Simulation summary

[vdW-DF] AgInTeSe (Pc, No. 7), P1 order with 50% unlike pairs (remark: doubtful: it includes the strain energy of another functional's geometry): total-energy difference E − E(ordered I212121) = 4.463 meV atom⁻¹
[DFT-LDA] PbFCl-type LaSF, +1% biaxial strain in the (001) plane: calculated band gap = 1.21 eV; vs experiment: unstrained LaSF (P4/nmm): band gap 2.8 eV (optical absorption edge)